tetragonal WO3 [P4/nmm, no. 129], +2.25% axial strain in the [001] direction by PW91 -> volume 14.5 Å³/atom; vs measured: unstrained WO3 (P4/nmm): volume 13.83 Å³/atom (diffraction)
CrMnP2 [P-3m1, no. 164] by SCAN (remark: doubtful) -> calculated band gap 0.00 eV
Sr2HfNbO6 [I4/m, no. 87] by PBE (remark: doubtful: it includes the strain energy of another functional's geometry) -> energy of formation -3.06 eV/atom
GaIn3O6 [Cm] by PET-OMAD-S (machine-learned potential) -> volume 12.5 Å³/atom
CdSb4 [P21/c, no. 14] by revPBE+D3(BJ) -> density of states within about 0.2 eV of the Fermi level 0.083 states/eV per atom
ZnSnO2 [Pm, no. 6] by rev-vdW-DF2 -> density 5.880 g/cm³, mean distance to the nearest neighbour 2.025 Å, lattice constant a 3.530 Å, lattice constant b 3.417 Å, lattice constant c 5.213 Å, β of the conventional cell 104.0 °
InB3N4 [P-6m2, no. 187] by HSE06@PBE -> calculated band gap 1.48 eV
ScSbSe2Te, two-dimensional crystal by PBE (remark: doubtful) -> ionization energy 4.76 eV
Co2Si2O7 [C2/c, no. 15] by PBE+U -> lattice constant a 7.113 Å, lattice constant b 8.043 Å, lattice constant c 9.540 Å, β of the conventional cell 110.1 °
ZnGeN2 [R3m, no. 160], -2% axial strain in the [0001] direction by PBEsol -> mean transverse strain 0.442 %
HfOSe [F-43m, no. 216] by PBEsol (remark: without LO-TO splitting) -> top optical phonon 254 cm-1
La3Sn [Pm-3m, no. 221] by r2SCAN+D3(BJ) -> calculated band gap 0.00 eV
HfZrSe10, two-dimensional crystal, -0.5% in-plane biaxial strain by vdW-DF-cx -> energy relative to the unstrained cell 0.503 meV/atom, mean in-plane stress, positive in tension -0.429 N/m
Cu3In2AlO6 [C2/m, no. 12], (001) in-plane biaxial strain of +2% by SevenNet-0 (machine-learned potential) -> volume 13.2 Å³/atom
HfTi3O8 [C222, no. 21] by HSE06 -> calculated smallest direct gap 3.733 eV
Pb2CaI6 [P3m1, no. 156] by SevenNet-l3i5+D3(BJ) (machine-learned potential) -> volume 41.1 Å³/atom